Ag6 Au1 Pd1 (P4/mmm, no. 123) by MS2 (remark: doubtful: it includes the strain energy of another functional's geometry) => formation energy per atom -0.04 eV atom⁻¹
Mo4 Se7 Te1 (Pm, no. 6) by GFN1-xTB (tight binding) (remark: doubtful: it relaxed to a cell whose proportions differ from the given one's by over 8%; without LO-TO splitting) => highest optical phonon frequency at Γ 293 cm^-1
SrTi2ZrO6 (R32) by DFT (LDA) => electronic density of states near the Fermi level (within about 0.2 eV) 0.601 states/eV per atom, spin polarization around the Fermi energy 17.49 %, largest single-site spin moment (m_max) 0.446 μ_B
Co1 Si1 V1 (F-43m, no. 216), +3% uniaxial strain along [001] by PET-OMat-S+D3(BJ) (machine-learned potential) => V/N 13.0 Å³ per atom [observed: unstrained Co1 Si1 V1 (Pnma): volume = 12.23 Å³/atom (293 K, diffraction)]
Al1 B5 N6 (Amm2, no. 38) by PBE+D3(BJ) => V/N 9.6 Å³ per atom
W3MoSe8 (Imm2) by rVV10 => lattice parameter a 3.353 angstrom, length of lattice vector b 26.33 angstrom, unit-cell parameter c 5.809 angstrom, crystallographic density Dx 8.283 g/cm³, mean nearest-neighbour distance 2.571 angstrom, distance from tungsten to the closest atom in its first coordination shell 2.566 angstrom
Cr1 Cu3 F7 (C2/c, no. 15) by PBE+U => formation energy per atom -2.05 eV atom⁻¹
Ca2 O9 Sr1 Zr3 (P4/mmm, no. 123) by DFT-PBE => crystallographic density Dx 4.540 g/cm³, mean nearest-neighbour distance 2.240 angstrom, lattice parameter a 4.148 angstrom, unit-cell parameter c 12.44 angstrom, mean bond length between the Ca site and its 12 nearest neighbours 2.924 angstrom
Ba1 O6 Pb2 Sr1 (Fm-3m, no. 225), on the lattice of BaSrTi2O6 by DFT-PBEsol => polycrystalline longitudinal elastic wave velocity vl 6.967 km s⁻¹, polycrystalline shear wave velocity 3.378 km s⁻¹, Debye temperature ΘD from the average sound velocity 490.2 K
Bi1 In2 (P6/mmm, no. 191) by PET-OMAD-S (machine-learned potential) => lowest zone-center optical phonon frequency (negative if imaginary) -39.37 cm^-1
K2Au2GeSe4 (Fddd) by DFT-PBEsol => theoretical direct band gap 1.258 eV
Mo2 O8 Ti1 V1 (Pmmm, no. 47) by DFT-r2SCAN (remark: doubtful: the cell isn't fully relaxed) => formation energy per atom -2.49 eV atom⁻¹